Simulation summary

[DFT-PBEsol] NiNb5 (Cmmm, #65): bulk modulus B = 189 GPa
[DFT-PBEsol] MoV2B4 (Immm, #71), (1 0 0) surface, film 4.5 angstroms in thickness: calculated E_gap = 0.00 eV
[B1WC] magnesium aluminate (MgAl2O4) (Cmcm, #63), platinum incorporated on the magnesium sublattice (Pt_Mg), 1 in every 6 substituted: calculated max. energy gap near E_F = 3.589 eV, calculated energy gap between occupied and unoccupied states = 3.589 eV
[DFT-PBEsol] Zn4HgSTe4 (F222, #22): atomic volume = 27.2 Å3/atom
[DFT (LDA)] CrMoAs3P (Cm, #8): average DOS within approximately ±0.4 eV of the Fermi level = 0.462 states/eV per atom
[TASK] AlB2N2P (I-4m2, #119), tin incorporated on the aluminum sublattice (Sn_Al), 20% Sn-doped: calculated max. energy gap near E_F = 1.411 eV, calculated energy gap between occupied and unoccupied states = 0.000 eV
[r2SCAN+D3(BJ)] Ga2Mg2S5 (P-3m1, #164), two-dimensional (2D) nanosheet, 2-layer slab: valence band maximum below the vacuum level = 5.74 eV
[DFT-PBEsol] BaSrTiSe4 (P21/m), neutral Ti vacancy, 28-atom cell, from the pure elements: defect formation energy = 5.16 eV
[TASK] Cr6MgP4 (P-6m2, #187): average DOS within approximately ±0.4 eV of the Fermi level = 0.640 states/eV per atom, spin polarization ratio near the Fermi energy = 16.64 %, largest atomic spin magnetic moment = 2.295 μB
[DFT-r2SCAN] CsRb2MgBr5 (Immm), (100) surface, 7.9 Å film: surface energy per unit area = 0.21 J m-2
[r2SCAN+D3(BJ)] stibnite (antimony trisulfide), two-dimensional (2D) nanosheet, 2-layer slab: nearest-neighbor distance averaged over all atoms = 2.498 Å, thickness t measured between outermost atomic centres = 10.47 Å, mean spacing of neighbouring layers = 5.756 Å
[DFT-HSE06] PbO2 (Pnma), (001) surface, 11.3 Å film: calculated lowest direct band-gap energy E_dir = 1.286 eV
[DFT-HSE06] Mg3Ag4Al (I4/mmm): elastic constant C33 = 98.09 GPa, elastic constant C44 = 57.94 GPa, Poisson's ratio (Hill) = 0.272
[r2SCAN+rVV10] Cr2FeSrO8 (P-3m1, #164), neutral oxygen vacancy (V_O) (1-fold site), 36-atom simulation cell (remark: doubtful: the run may have ended in a false, metastable or unconverged electronic or spin state): average DOS within approximately ±0.4 eV of the Fermi level = 0.278 states/eV per atom, spin polarization ratio near the Fermi energy = -41.49 %, total spin moment per cell = 15.03 μB
[DFT-PBEsol] Ti2ZrHfAs2 (I4mm, #107), (1 0 0) surface, film 5.6 angstroms in thickness: E_vac − E_F = 3.81 eV
[r2SCAN+SOC] MoNbTa3S10 (Cm, #8), phosphorus incorporated on the sulfur sublattice (P_S) (site 7 of 10), 1 in every 30 substituted (remark: doubtful: it includes the strain energy of another functional's geometry): substitution energy = 2.14 eV
[DD-PBE0] Co2S25 (P1, #1), intermediate pair configuration (remark: doubtful): calculated max. energy gap near E_F = 0.965 eV
[DFT-PBEsol] IrSiTe (P2_1/c, #14): calculated E_gap = 1.01 eV
[BEEF-vdW] GaPt6Ba2Ge (R-3m, #166), potassium incorporated on the barium sublattice (K_Ba), 1 in every 6 substituted: average DOS within approximately ±0.4 eV of the Fermi level = 0.393 states/eV per atom
[HSE06+D3(BJ)] sulphotsumoite (Bi3Te2S): calculated energy gap between occupied and unoccupied states = 0.037 eV
[DFT-HSE06] Au5Pd4Sc (P-1, #2), (0 0 1) surface, film 6.1 angstroms in thickness: calculated E_gap = 0.00 eV
[SOGGA] Mg3Zn4S5Se2 (R3m): calculated max. energy gap near E_F = 1.763 eV, calculated energy gap between occupied and unoccupied states = 1.763 eV
[DFT-PBEsol] SnRuSc2 (P4/mmm, #123): atomic volume = 19.0 Å3/atom
[sX-LDA] ordered MgS0.2Se0.8 (Immm, #71), (0 1 0) surface, film 8.1 angstroms in thickness: calculated lowest direct band-gap energy E_dir = 2.453 eV
[r2SCAN+D3(BJ)] Zn4Se3Te (Pmm2): lattice constant a = 4.109 Å, b = 8.204 Å, lattice parameter c = 5.599 Å
[DFT-r2SCAN] Pt3PdZr4Ge4 (Pm, #6): average DOS within approximately ±0.4 eV of the Fermi level = 0.248 states/eV per atom, excess enthalpy over a mechanical mixture of Pnma ZrPtGe and Pnma ZrPdGe = -3.009 meV atom⁻¹
[MACE-MPA-0 (machine-learned potential)] AlAg2BO4 (I-4, #82), (1 0 0) surface, film 9.6 angstroms in thickness: surface energy per unit area = 1.03 J m-2
[DFT-PBEsol] ZnAuRh2Ba4 (P-6m2, #187), (11-20) surface, film 9.0 angstroms in thickness: E_vac − E_F = 2.66 eV
[r2SCAN+rVV10] vanadium sesquioxide (V2O3) (Ia-3, #206), cobalt incorporated on the vanadium sublattice (Co_V) (site 1 of 2), 1 in every 16 substituted: average DOS within approximately ±0.4 eV of the Fermi level = 0.416 states/eV per atom, spin polarization ratio near the Fermi energy = 99.52 %, total spin moment per cell = 32 μB, largest atomic spin magnetic moment = 2.612 μB
[DFT-HSE06] Ag2BaGeSe4 (I222, #23), gallium incorporated on the germanium sublattice (Ga_Ge), 1 in every 4 substituted: calculated max. energy gap near E_F = 0.929 eV, calculated energy gap between occupied and unoccupied states = 0.000 eV; vs expt.: undoped Ag2BaGeSe4 (I222): band gap = 1.57 eV (298 K, diffuse reflectance)
[BLYP] SnSr2Se4 (Ama2, #40), bismuth incorporated on the selenium sublattice (Bi_Se) (4-fold site), 1 in every 16 substituted (remark: doubtful: it includes the strain energy of another functional's geometry): substitution energy = 2.53 eV
[r2SCAN+rVV10] nickel tantalate (NiTa2O6) (P4_2/mnm, #136), chromium incorporated on the nickel sublattice (Cr_Ni), 25% Cr-doped (remark: doubtful: the moment doesn't fit the electron count, so bands are partly filled on this k-mesh): total spin moment per cell = 8.667 μB, largest atomic spin magnetic moment = 2.749 μB